Simulation summary

Experimentally, TiGe2 (Fddd) has a volume of 15.97 Å³/atom (diffraction). According to DFT (PBEsol), C54 titanium digermanide (space group Fddd) has a V/N of 16 Å^3/atom.
At the MACE-MPA-0 (machine-learned potential) level, Cd4ZnSe2Te3 (space group Imm2) shows a V/N of 33 Å^3/atom.
Measurements on Ce2AuP2O (C2/m) find a volume of 20.25 Å³/atom (293 K, diffraction). At the MACE-MPA-0 (machine-learned potential) level, Ce2AuP2O (space group C2/m) shows a V/N of 20 Å^3/atom.
At the MACE-MPA-0 (machine-learned potential) level, BaLa₅Sb₆ (space group C2/m) shows a V/N of 37 Å^3/atom.